First-principles data

crystal  space group  case  theory  remark  result  expt.
hexagonal ZnTe  P6₃mc  (101̄0) plane strained biaxially by -0.75%  r2SCAN meta-GGA  -  mean atomic volume 28.3 A^3/atom  unstrained ZnTe (P63mc): volume = 27.59 Å³/atom (diffraction)
trigonal Co₂Si₂Ge  P3̄m1  -  SevenNet-0 (machine-learned potential)  -  mean atomic volume 12.8 A^3/atom  -
orthorhombic Ga₂Al₃N₄P  Imm2  -  HSE06 hybrid DFT  -  computed E_g 0.72 eV  -
CaZn2H3O3F3  Cm  -  r2SCAN meta-GGA  -  highest zone-center phonon frequency of the computed cell 3553 cm-1; mixing energy relative to CaHOF and ZnHOF in the R3m structure 4.611 meV per atom  -
rhombohedral W₂GaCuO₆  R3  -  DFT (PBEsol)  without LO-TO splitting  highest Γ-point phonon frequency 640 cm-1  -
monoclinic ZnBa₂O₂Cl₂  C2/m  -  WC  -  computed E_g 3.79 eV  -
trigonal MgBa₂H₆  P3̄m1  -  HSE06 hybrid DFT  -  computed E_g^dir 3.983 eV  -
tetragonal ordered Cd₀.₂₅Zn₀.₇₅Se  P4̄m2  -  B3LYP  -  computed E_g 2.28 eV  Cd0.25Zn0.75Se (alloy, F-43m): band gap = 2.46 eV (film, 15 K, photoluminescence)
rhombohedral ordered Ba₃Mo₀.₅W₀.₅O₆  R3̄  -  HSE06 hybrid DFT  -  highest zone-center phonon frequency of the computed cell 787.0 cm-1; mixing energy relative to Ba₃MoO₆ and Ba₃WO₆ in the R3̄ structure 1.129 meV per atom  -
trigonal MoTiS₃Se  P3m1  -  r2SCAN meta-GGA  doubtful: it includes the strain energy of another functional's geometry  E_f -1.09 eV/atom  -
TiTaGe2  Pmmm  -  HSE06 hybrid DFT  -  computed E_g 0.00 eV  -
cubic LiCsSO₄  F4̄3m  -  vdW-DF2  -  bulk modulus B 41 GPa  -